HSE06 predicts that monoclinic IrS4 (P2_1/m, no. 11) has a calculated direct band gap of 1.61 eV.
HSE06 gives cubic scandium oxide a calculated direct band gap of 5.69 eV. When it is measured, the band gap is 6.3 eV.
HSE06 gives tetragonal ZnGa2GeN4 (I-42m, no. 121) a calculated direct band gap of 2.99 eV. In the lab, ZnGa2GeN4 (alloy, P63mc) shows a band gap of 3.02 eV.
HSE06 predicts that triclinic K2Cd(SeO4)2·2H2O (P-1, no. 2) has a calculated direct band gap of 5.33 eV.
HSE06 gives tetragonal AgCuZnSiTe4 (I-4, no. 82) a calculated direct band gap of 0.95 eV and a calculated band gap with SOC of 0.72 eV.
HSE06 gives orthorhombic BiInSeS2 (Pnma, no. 62) a calculated direct band gap of 2.30 eV and a calculated band gap with SOC of 1.68 eV.
r²SCAN+rVV10 predicts that Rb2MgSnTe4 (I-42m) has a calculated direct band gap of 1.50 eV.
HSE06 predicts that orthorhombic La2CoO4 has a calculated direct band gap of 3.52 eV, a calculated density of 6.87 g/cm^3 and a decomposition energy (negative if stable) of 41 meV/atom.
r²SCANh predicts that HfZr2N4 (Pnma) has a calculated direct band gap of 0.65 eV, a calculated band gap with SOC of 0.65 eV, a calculated density of 8.50 g/cm^3 and a decomposition energy (negative if stable) of 53 meV/atom.
HSE06 predicts that tetragonal AgIn2AsS2 (I-4m2, no. 119) has a calculated direct band gap of 0.80 eV and a calculated band gap with SOC of 0.76 eV.
HSE06 gives Cu4Te3S (Pmn21) a calculated direct band gap of 0.82 eV, a calculated band gap with SOC of 0.77 eV, a calculated density of 5.96 g/cm^3 and a decomposition energy (negative if stable) of 58 meV/atom.
HSE06 predicts that Ca3Ga2N4 (C2/c) has a calculated direct band gap of 3.23 eV.